Simulation summary

PBE+D3(BJ) run on Ba1 K1 Na1 O4 Sn1 [P-1, triclinic] finished: atomic volume = 16.7 Å^3/atom
MACE-MPA-0 (machine-learned potential) run on ScZnInO4 [R3m] finished: atomic volume = 13.1 Å^3/atom
LDA run on Al1 Re2 V1 [F-43m, cubic] finished: atomic volume = 13.8 Å^3/atom
GGA-PBEsol run on D03 Mn3Ge (remark: doubtful) finished: atomic volume = 11.5 Å^3/atom
rev-vdW-DF2 run on Pt1 Se4 Sn1 [C2/m, monoclinic] finished: atomic volume = 23.8 Å^3/atom
SevenNet-l3i5 (machine-learned potential) run on C5 Ti8 [R-3m, rhombohedral] finished: atomic volume = 12.5 Å^3/atom
PET-OMat-S (machine-learned potential) run on Bi2 Fe1 O6 Ru1 [R3, rhombohedral] finished: atomic volume = 13.2 Å^3/atom
revPBE+D3(BJ) run on As1 F1 N1 Sb2 [C2/m, monoclinic] finished: atomic volume = 18.9 Å^3/atom
r²SCAN run on Ag9 Au1 In2 [Cmmm, orthorhombic] finished: atomic volume = 18.0 Å^3/atom
GGA-PBEsol run on C4 Nb1 Si3 [R3m, rhombohedral] finished: atomic volume = 11.3 Å^3/atom
PET-OMAD-S (machine-learned potential) run on C3 Ta1 Zr2 [Immm, orthorhombic] finished: atomic volume = 12.0 Å^3/atom
MACE-MPA-0+D3(BJ) (machine-learned potential) run on Bi1 Br2 O8 Sb3 Y2 [I4mm, tetragonal] finished: atomic volume = 16.2 Å^3/atom
PET-OMat-S+D3(BJ) (machine-learned potential) run on Bi2Te3 [R-3m] finished: atomic volume = 33.8 Å^3/atom; vs measured: volume = 33.87 Å³/atom (diffraction)
GGA-PBEsol run on L12 Pd3Au [Pm-3m] finished: atomic volume = 15.1 Å^3/atom
PET-OMat-S (machine-learned potential) run on Bi1 Sb1 [Pm-3m, cubic] finished: atomic volume = 29.7 Å^3/atom
PET-OMat-S (machine-learned potential) run on Al1 Co2 Cu2 [Imm2, orthorhombic] finished: atomic volume = 11.8 Å^3/atom